Computed values

RhCo$_5$ (P4/mmm), same cell size and shape as RhCu$_5$ by HSE06 -> calculated E$_{gap}$ 0.00 eV
chalcopyrite-type ZnGeP$_2$, ε$_{biax}$ = -1.5% in the (001) plane by HSE06 -> calculated E$_{gap}$ 1.84 eV [expt.: unstrained ZnGeP2 (I-42d): band gap 2.2 eV]
Zn2GeSiSb4 (I-42m) by PBEsol -> calculated E$_{gap}$ 0.00 eV
CdZn$_3$O$_4$ (P-4m2), same cell size and shape as MgZn$_3$O$_4$ by PBE0 -> calculated E$_{gap}$ 2.59 eV [expt.: CdZn3O4 (alloy, P63mc): band gap 2.46 eV (film, near-band-edge luminescence)]
LaTaSi (P4/nmm), same cell size and shape as LaZrSi by mBEEF -> calculated E$_{gap}$ 0.00 eV
LiAg5In2Al4Se12 (I-4) by r2SCAN -> calculated E$_{gap}$ 1.43 eV
Zn$_4$SSe$_3$ (P-4m2) by r2SCAN -> calculated E$_{gap}$ 2.01 eV
tolovkite (IrSbS) by LDA -> calculated E$_{gap}$ 1.23 eV
HfGe3Si2N8 (R3m) by LDA -> calculated E$_{gap}$ 1.66 eV
CaLaAlSi (Amm2) by HSE06 -> calculated E$_{gap}$ 0.00 eV
Nb$_5$Ga (P2/m), uniaxial [100] strain of +1.5%, laterally clamped by r2SCAN+D3(BJ) -> calculated E$_{gap}$ 0.00 eV
SiGe4C (Cm) by HSE06 -> calculated E$_{gap}$ 0.00 eV